Calculated properties

## La2MnNiO6 [P21/c], neutral O interstitial, 40-atom cell
r2SCAN+rVV10 results
calculated width of the largest electronic gap close to EF: 1.362 eV
calculated ε(lowest unoccupied) − ε(highest occupied): 1.362 eV
measured: undoped La2MnNiO6 (P21/c): band gap 1.4 eV

## wolframite-type GaTaO4
r2SCANh results
calculated width of the largest electronic gap close to EF: 5.009 eV
calculated ε(lowest unoccupied) − ε(highest occupied): 5.009 eV
measured: band gap 4.61 eV (powder, diffuse reflectance)

## Y3Sc2In2N7 [R3m], La substituting for Y (site 1 of 3), 1 in 9
HSE12s results
calculated width of the largest electronic gap close to EF: 1.923 eV
calculated ε(lowest unoccupied) − ε(highest occupied): 1.923 eV

## Sr2CuF6 [Cmce], neutral vacancy on the fluorine sublattice (VF) (3-fold site), cell size N_atoms = 36
r2SCAN results
calculated width of the largest electronic gap close to EF: 2.359 eV
calculated ε(lowest unoccupied) − ε(highest occupied): 0.030 eV

## La2CdZnAs2O2 [P-4m2], oxygen-site selenium (SeO) (site 1 of 2), 1 in every 16 substituted
GW (G₀W₀@r2SCAN) results
calculated width of the largest electronic gap close to EF: 1.659 eV
calculated ε(lowest unoccupied) − ε(highest occupied): 1.659 eV

## MgCdHgS3 [Cm], mercury-site zinc (ZnHg) (site 2 of 2), 1 in every 4 substituted
DSH results
calculated width of the largest electronic gap close to EF: 2.647 eV
calculated ε(lowest unoccupied) − ε(highest occupied): 2.647 eV

## stibnite Sb2S3 [Pnma]
MN12-SX results
calculated width of the largest electronic gap close to EF: 1.941 eV
calculated ε(lowest unoccupied) − ε(highest occupied): 1.941 eV
measured: band gap 1.72 eV (stibnite)

## LiSrP [P6_3/mmc]
DD-RSH-CAM results
calculated width of the largest electronic gap close to EF: 2.236 eV
calculated ε(lowest unoccupied) − ε(highest occupied): 2.236 eV

## RbNiC2N2Cl [I4/mmm]
OFR2 results
calculated width of the largest electronic gap close to EF: 1.187 eV
calculated ε(lowest unoccupied) − ε(highest occupied): 1.187 eV

## ScInW2O8 [P-3m1]
SOGGA results
calculated width of the largest electronic gap close to EF: 3.737 eV
calculated ε(lowest unoccupied) − ε(highest occupied): 3.737 eV

## orthorhombic BaSi2 [Pnma], silicon-site fluorine (FSi) (site 1 of 3), 6.25% F substitution
r2SCAN results
remark: doubtful: the cells may differ in a second way, such as a distortion that only some of them made, so their differences needn't come from the stated change
calculated width of the largest electronic gap close to EF: 0.408 eV
calculated ε(lowest unoccupied) − ε(highest occupied): 0.000 eV
measured: undoped BaSi2 (orthorhombic, BaSi2 type, Pnma): band gap 1.3 eV (300 K, indirect; one of two listed values)

## Sc2MnTeO8 [Cmmm], neutral Sc vacancy, 24-atom cell
DD-PBE0 results
remark: doubtful
calculated width of the largest electronic gap close to EF: 0.956 eV